Simulation summary

DFT-PBE gives orthorhombic PrCoInSn3 in Cmmm an enthalpy of formation of -0.29 eV/atom.
DFT-PBE gives α-alane (AlH3) a V/N of 8.6 A^3/atom. In the lab, AlH3 (Pnnm) shows a volume of 9.52 Å³/atom (293 K, diffraction).
DFT-r2SCAN gives tetragonal Ni4CuAl5 in P4/m an enthalpy of formation of -0.62 eV/atom.
AM05 predicts that tetragonal InAgO in P-42m has a calculated energy band gap of 0.00 eV.
DFT-r2SCAN predicts that orthorhombic Pb2ZrTiO6 (PZT 50/50) in Pmm2 has an enthalpy of formation of -2.62 eV/atom.
DFT-PBE predicts that tetragonal TiNbCN in P4/mmm has a V/N of 10.5 A^3/atom.
DFT-PBE predicts that trigonal ordered W0.25Mo0.75N in P-3m1 (+4.5% biaxial strain in the (0001) plane, other dimensions held) has a near-Fermi-level density of states (DOS, window half-width ≈ 0.2 eV) of 0.454 states/eV per atom, an E(ε) − E(0) of 90.18 meV atom⁻¹ and a ⟨σ∥⟩ (tension positive) of 29.10 GPa.
DFT-PBE predicts that orthorhombic AgCu5Sb2 in Amm2 (+1% biaxial strain in the (001) plane) has a near-Fermi-level density of states (DOS, window half-width ≈ 0.2 eV) of 0.256 states/eV per atom, an E(ε) − E(0) of 0.793 meV atom⁻¹ and a ⟨σ∥⟩ (tension positive) of 0.785 GPa.
GW (G0W0@PBE) predicts that α-boron (-2.4% biaxial strain in the (10-10) plane, other dimensions held) has a calculated energy band gap of 1.75 eV. Experiment gives unstrained B (phase not stated) a band gap of 1.5 eV (approximate).
DFT-r2SCAN gives tetragonal In5AlAs6 in P-4m2 (at 6 GPa) a directionally averaged hole effective mass (harmonic mean) of 0.134 m0.
DFT-PBE gives hexagonal TiCo6Ge6 in P6/mmm (+1% biaxial strain in the (11-20) plane) a V/N of 13.3 A^3/atom.
DFT (LDA) gives TiIr4Al in F-43m (on the lattice of TiCo4Al) a near-Fermi-level density of states (DOS, window half-width ≈ 0.2 eV) of 0.545 states/eV per atom.
DFT-PBE predicts that monoclinic LuTaO4 (lutetium tantalate) in P21 (remark: without LO-TO splitting) has an ω_max(Γ) of 766 cm-1.
rigid-ion Morse (force field) gives cubic STO in Pm-3m (+3% uniaxial strain along [001]) a lowest optical phonon frequency at Γ (imaginary shown as negative) of 161.1 cm-1.
DFT-HSE06 gives In3Sc5N8 in P3m1 a calculated min. direct gap of 1.849 eV.
DFT-PBEsol gives tetragonal Cu3PTe4 in I-42m (+2% biaxial strain in the (100) plane) a near-Fermi-level density of states (DOS, window half-width ≈ 0.2 eV) of 0.239 states/eV per atom, an E(ε) − E(0) of 3.952 meV atom⁻¹ and a ⟨σ∥⟩ (tension positive) of 1.292 GPa.
SCAN gives Ca2SbH in P-6m2 (at 6 GPa) a directionally averaged hole effective mass (harmonic mean) of 1.029 m0.
DFT-PBE gives orthorhombic CrCTe in Pmn21 (+1% biaxial strain in the (010) plane) a lattice parameter a of 3.427 Å, a cell parameter along the b axis of 4.664 Å, a unit-cell edge length c of 5.847 Å, a density of 6.809 g cm⁻³, an average nearest-neighbor distance of 2.102 Å and a d_min(C–first shell) of 2.062 Å.
DFT (LDA) gives tetragonal AgSbF2Br2 in P4mm (+1% biaxial strain in the (001) plane, other dimensions held) (remark: doubtful: it relaxed to a cell whose proportions differ from the given one's by over 8%) a near-Fermi-level density of states (DOS, window half-width ≈ 0.2 eV) of 0.095 states/eV per atom, an E(ε) − E(0) of 1.512 meV atom⁻¹ and a ⟨σ∥⟩ (tension positive) of 1.247 GPa.
r2SCAN+rVV10 predicts that GeBr4 in P-43m has a V/N of 34.6 A^3/atom. Measurements on GeBr4 (P21/c) find a volume of 34.68 Å³/atom (93 K, diffraction).
DFT-PBE gives NaSbSe2 in R-3m a calculated min. direct gap of 0.945 eV. As measured, NaSbSe2 (Fm-3m) has a band gap of 1.3 eV (298 K, approximate).
DFT-PBEsol gives a sheet of ZrPtSe3Te (+1% biaxial strain in its plane) an average nearest-neighbor distance of 2.571 Å, a distance between the outermost atomic planes of 3.471 Å, a d_min(Pt–first shell) of 2.522 Å and a maximum first-shell bond length around platinum of 2.673 Å.
optB88-vdW predicts that WS3 in Pm-3m (+1.5% biaxial strain in the (001) plane) (remark: doubtful) has a lowest optical phonon frequency at Γ (imaginary shown as negative) of -67.11 cm-1.
DFT-PBEsol predicts that rock-salt germanium monoselenide has a V/N of 21.4 A^3/atom. Experimentally, GeSe (Pnma) has a volume of 22.57 Å³/atom (diffraction).